trigonal GeBiTe$_3$ (P$\bar{3}$1m); MACE-MPA-0+D3(BJ) (machine-learned potential); mean atomic volume: 32.4 Å^3/atom
CaNb2O6 (P4/mmm); SCAN (remark: doubtful: it includes the strain energy of another functional's geometry); heat of formation: -3.14 eV per atom [measured: CaNb2O6 (Pbcn): formation enthalpy = -2675.2 kJ/mol, or -3.0807 eV/atom (298 K)]
orthorhombic Al$_4$Cu$_2$NiRh (Imma); DFT (PBEsol); mean atomic volume: 12.7 Å^3/atom
triclinic C$_4$H$_5$N$_3$O$_2$ (P1); PET-MAD-S 1.6+D3(BJ) (machine-learned potential); mean atomic volume: 9.4 Å^3/atom [measured: volume = 9.69 Å³/atom (105 K, diffraction)]
Sn2SiPTe2 (P-4m2); hybrid DFT (HSE06) (remark: doubtful: it includes the strain energy of another functional's geometry); heat of formation: 0.21 eV per atom
YPb2 (I41/amd); DFT (PBEsol); DOS within ~0.2 eV of E$_F$: 0.714 states/eV per atom
monoclinic Ba$_6$Se$_4$S (C2/m), +1% biaxial strain parallel to (100); DFT (PBEsol); calculated electronic band gap: 0.00 eV
monoclinic C$_5$FeO$_5$ (C2/c), pressurized to 4 GPa; optB86b-vdW; electron effective mass m*: 3.84 m_e
rhombohedral VTiN$_2$ (R$\bar{3}$m), -1.5% biaxial strain parallel to (0001); TM; calculated electronic band gap: 0.00 eV
GaVSe4 (P1); DFT (PBEsol); net magnetic moment μ: 0.04 μ_B/atom
tetragonal Al$_3$PtRu$_2$ (P4/mmm), pressurized to 20 GPa; DFT (PBEsol); calculated electronic band gap: 0.00 eV
Y2Co5As2 (P4/mmm); DFT (PBEsol) (remark: without LO-TO splitting); maximum zone-center phonon frequency (no LO-TO splitting): 355 1/cm